1. HfSnSi2O8 in I-4m2, tetragonal, -0.5% biaxial strain parallel to (001): PBE0@PBE calculated band gap 5.6 eV
2. MoVS2Se2 in P-6m2, hexagonal, +1.5% biaxial strain parallel to (0001): PBE+rVV10L calculated band gap 0.0 eV
3. monoclinic hafnium oxide, +1.5% (001) biaxial strain, out-of-plane dimension fixed: HSE06@PBE calculated band gap 5.9 eV; vs experiment: unstrained HfO2 (monoclinic, P21/c): band gap = 5.7 eV
4. In3GaS6 in R3, +1.5% uniaxial strain along [11-20], other dimensions held: HSE06@PBE (remark: doubtful: the step to a band edge, which was taken from another method's bands, may not hold here) calculated band gap 0.9 eV
5. GaAlAsSb in R3m, rhombohedral, at a pressure of 2 GPa: TASK calculated band gap 1.3 eV
6. CsKSnCl6 in F-43m, cubic, -2.4% strain along the [001] axis, no transverse cell relaxation: HSE06@PBE calculated band gap 3.8 eV
7. LaAu3SiAl in P2/m, monoclinic, [100] axis strained uniaxially by -1.5%: r2SCAN+D4 calculated band gap 0.0 eV
8. SnO2 in P6222: HSE06@PBE calculated band gap 3.5 eV; vs experiment: SnO2 (rutile, P42/mnm): band gap = 3.7 eV (0 K)
9. InGa5N6 in P3m1: DFT (PBEsol) calculated band gap 0.8 eV
10. MgZnS2 in Cm, monoclinic, +2.4% biaxial strain parallel to (001): HSE06@PBE calculated band gap 3.6 eV
11. HfZrS4, 2D sheet, +1.6% uniaxial strain along the shortest lattice vector: HSE06@PBE calculated band gap 2.1 eV
12. NbWGe2Si2 in Amm2, orthorhombic, cell parameters taken from VWGe2Si2: DFT (PBEsol) calculated band gap 0.0 eV
13. HfZr3O8 in P-4m2, tetragonal, [001] axis strained uniaxially by +1.2%: HSE06@PBE calculated band gap 6.2 eV
14. Zr3Si5C8 in P3m1, trigonal, +2% strain along the [0001] axis, no transverse cell relaxation: HSE06 hybrid DFT calculated band gap 1.5 eV
15. wurtzite aluminum nitride: HSE06@PBE calculated band gap 5.6 eV; vs experiment: band gap = 6.28 eV (wurtzite, 300 K)
16. mercury sulfide (HgS) in P6_3mc, hexagonal, [11-20] axis strained uniaxially by +1%: DFT (PBEsol) calculated band gap 0.0 eV; vs experiment: unstrained HgS (red HgS, P3121): band gap = 2.1 eV
17. PbSnBi2 in R3m, rhombohedral, at a pressure of 2 GPa: r2SCAN meta-GGA calculated band gap 0.0 eV
18. 2H-SiC in P63mc, -3% uniaxial strain along [1-100]: GW (G₀W₀@LDA) calculated band gap 2.9 eV; vs experiment: unstrained SiC (2H, P63mc): band gap = 3.3 eV (indirect)
19. InGa2AlO6 in R3, rhombohedral: HSE06@PBE calculated band gap 4.3 eV
20. Al3PAs2 in P3m1: PBE+D3 calculated band gap 1.5 eV
21. Ba4CaO5 in I4/mmm, tetragonal, +1.6% biaxial strain parallel to (100): DFT (PBE) calculated band gap 2.2 eV
22. Cs2PbSnI6 in P4/m: HSE06@PBE calculated band gap 1.2 eV; vs experiment: Cs2PbSnI6 (alloy, Pnma): band gap = 1.35 eV (film, optical absorption onset)
23. GeSi7C8 in P3m1, +2% uniaxial strain along [0001], other dimensions held: rVV10 calculated band gap 2.0 eV
24. FeSn2 in P4/mmm: DFT (PBEsol) calculated band gap 0.0 eV